First-principles data

According to PBEsol+SOC, VCr3Se3S3 in P1 (remark: not the ground state) has a net moment of 1.10 μB per atom. According to HSE06, Na2KAsO4 in I-42m (remark: doubtful) has a hole mass (harmonic mean over directions) of 4.669 m_e. At the r2SCAN level, BeTe in P4_2/mnm (-2% uniaxial strain along [110]) shows a lowest optical phonon at the zone centre (negative if imaginary) of 21.81 cm⁻¹, a mean electronic relative permittivity of 6.555 and a long-wavelength refractive index (mean over directions) of 2.560. Measurements on unstrained BeTe (F-43m) find an electronic permittivity of 6.9 and a refractive index of 2.65 (at 589 nm). According to r2SCAN, Hf2Ti2CN3 in Pmmm has a volume of 10.8 Å³ per atom. According to PBEsol0, In2GaAlSb3As in P1 (+1% biaxial strain in the (001) plane) has a theoretical band gap of 1.45 eV. At the MS-B86bl level, Ru2LaSiAs in I4mm shows an energy of formation of -0.87 eV per atom. At the rVV10 level, Ge2IBr3 in P-3m1 shows a bulk modulus of 20 GPa. According to HSE06, SrZnSn in P63/mmc has an energy of formation of -0.58 eV per atom. At the PBEsol level, GaNbTiC in P6_3mc shows a bulk modulus of 174 GPa. According to HSE06+BSE, MoWSr2O8 in I-4 has a binding energy of the lowest direct exciton of 2.013 eV, an energy of the lowest bright exciton of 4.632 eV and a refractive index at 589 nm with excitons of 1.947. At the r2SCAN level, ScSi2TaO8 in I-4 shows a lowest optical phonon at the zone centre (negative if imaginary) of 199.2 cm⁻¹, a mean lattice thermal conductivity at 300 K of 12.54 W/(m K), a lattice thermal conductivity across the c axis at 300 K of 14.71 W/(m K), a lattice thermal conductivity along the c axis at 300 K of 8.212 W/(m K) and a mean lattice thermal conductivity at 300 K with a single isotope of each element of 12.56 W/(m K). At the PET-MAD-S 1.6 (machine-learned potential) level, GaInScYN4 in Pm shows a volume of 14.9 Å³ per atom. According to HSE06, ZnNb2C in P6_3/mmc (remark: doubtful: it includes the strain energy of another functional's geometry) has an energy of formation of -0.50 eV per atom. According to LDA, In2MgGeN4 in I-42m (-0.5% biaxial strain in the (100) plane) has an energy relative to the unstrained cell of 0.438 meV/atom and a mean in-plane stress, positive in tension of -0.940 GPa. At the PET-OMat-S (machine-learned potential) level, MgSrSi in F-43m shows an energy of mixing from Mg2Si and Sr2Si in the Fm-3m structure of -6.809 meV/atom. At the SevenNet-l3i5 (machine-learned potential) level, ZnAgSrSi2 in I-4m2 shows a bulk modulus of 65 GPa.